Calculated properties

Task: estimate the optB88-vdW result for Li$_{2}$W$_{2}$O$_{7}$ in P$\bar{1}$, no. 2 ((001)-plane biaxial strain: +1%).
Answer: volume 12.5 Å³/atom
In experiments on unstrained Li2W2O7 (P-1), the volume is 12.26 Å³/atom (diffraction).